When Ba2ZrRuO6 in Fm-3m (-3% biaxial strain in the (001) plane) is calculated with SevenNet-0 (machine-learned potential), the cell volume per atom is 14 Å³ per atom. When Sc3InN4 in Pmmm is calculated with r2SCAN+rVV10, the E_f is -1.7 eV atom⁻¹. We ran DFT-PBE on Ti2Pt2GeSi in R3m (+1.6% biaxial strain in the (0001) plane, other dimensions held) and found that its conduction-band effective mass is 0.58 m_0. We ran MACE-MPA-0 (machine-learned potential) on Pt2Pd2GeSi3 in Pm and found that its arithmetic mean of the Voigt and Reuss shear moduli is 59.57 GPa, its modulus of elasticity (Hill average) is 157.9 GPa, its VRH Poisson's ratio is 0.326, its polycrystalline longitudinal sound velocity is 4.739 km s⁻¹, its polycrystalline shear wave velocity is 2.410 km s⁻¹ and its Debye characteristic temperature from elastic data is 323.3 K. We ran MACE-MPA-0+D3(BJ) (machine-learned potential) on thallium copper oxide (TlCu7O4) in P2/m, No. 10 (remark: without LO-TO splitting) and found that its highest optical phonon frequency at Γ is 610 cm-1. We ran DFT-PBE on Bi4Ti3O12 (bismuth titanate) in C2/m, No. 12 (P = 4 GPa) and found that its directional harmonic mean hole mass ⟨1/mh*⟩⁻¹ is 1.627 m_0. We ran GLLB-SC on scandium gallium oxide (ScGaO3) in R32, No. 155 and found that its conduction-band effective mass is 0.45 m_0. When cobalt platinum silicide (CoPtSi4) in I41/amd, No. 141 is calculated with MACE-MPA-0 (machine-learned potential), the minimum optical phonon frequency ω_min at the Γ point (imaginary modes negative) is 86.65 cm-1. When the Hf-Ni-Pb compound HfNiPb5 in P4/mmm, No. 123 is calculated with MACE-MPA-0 (machine-learned potential), the E_f is 0.3 eV atom⁻¹. We ran PBE0@PBE on alpha-silicon nitride (uniaxially strained by +0.8% along [0001]) and found that its calculated minimum direct band gap is 7.000 eV. Experiment gives unstrained Si3N4 (P31c) an optical gap of 5.6 eV (powder, diffuse reflectance edge). We ran DFT-r2SCAN on the Au-Cu-Sn compound Au3CuSn4 in C2/m, No. 12 (biaxial ε∥ = +1%, (001) plane) and found that its distance from gold to the furthest atom in its first coordination sphere is 2.950 Å and its ε⊥ (normal to the (001) plane) is -1.109 %. When the Ti-Co-Pt compound Ti2Co3Pt3 in P63/mmc, No. 194 is calculated with DFT-PBE, the magnetization M is 0.4 Bohr magnetons per atom. We ran PET-OMat-S (machine-learned potential) on PbSnS3 in R3m (remark: doubtful: it includes the strain energy of another functional's geometry) and found that its E_f is -0.3 eV atom⁻¹. When lanthanum iron silicide (LaFe12Si6) in R-3m, No. 166 is calculated with DFT-PBE, the magnetization M is 1.0 Bohr magnetons per atom. We ran DFT-PBE on tungsten titanium silicide (WTi3Si4) in Pm, No. 6 and found that its unit-cell parameter a is 4.960 Å, its b-axis lattice constant is 3.683 Å, its lattice constant c is 6.416 Å, its density ρ is 6.231 g/cm^3, its mean nearest-neighbour distance is 2.475 Å and its angle between the a and c axes of the conventional cell is 90.64 °. We ran PET-OMat-S (machine-learned potential) on AuAgSn8 in C222 and found that its bulk modulus K is 49 GPa. We ran PET-OMat-S (machine-learned potential) on the Sc-Ta-Pd-Pb compound ScTaPd2Pb2 in R3m, No. 160 and found that its minimum optical phonon frequency ω_min at the Γ point (imaginary modes negative) is 59.47 cm-1. We ran DFT-PBE on SrCaZr2O6 in P4/mmm (remark: without LO-TO splitting) and found that its highest optical phonon frequency at Γ is 776 cm-1. When baddeleyite (zirconium dioxide) (uniaxially strained by +2.4% along [100]) is calculated with DFT-PBEsol, the strain-induced change in total energy is 4.170 meV atom⁻¹ and the uniaxial stress σ (positive in tension) is 5.184 GPa. We ran DFT-PBEsol on TiFeO4 in C222 (+1.5% uniaxial strain along [110], other dimensions held) and found that its DOS within ~0.4 eV of EF is 0.409 states/eV per atom, its maximum atom-resolved spin moment is 2.169 Bohr magnetons, its strain-induced change in total energy is 1.598 meV atom⁻¹ and its uniaxial stress σ (positive in tension) is 3.829 GPa. When Ga2SeS in P-6m2, No. 187 is calculated with HSEsol, the calculated band gap Eg is 1.9 eV. We ran DFT-PBEsol on GaAl2N3 in P3m1 (+1.5% shear strain between [11-20] and [1-100]) and found that its strain-induced change in total energy is 1.020 meV atom⁻¹ and its τ is 2.019 GPa. We ran GLLB-SC on SiO2 (silica) in P6422, No. 181 (remark: doubtful) and found that its directional harmonic mean hole mass ⟨1/mh*⟩⁻¹ is 5.817 m_0. When As4S3Se3 in Cm is calculated with PBE+D3(BJ), the calculated minimum direct band gap is 0.867 eV.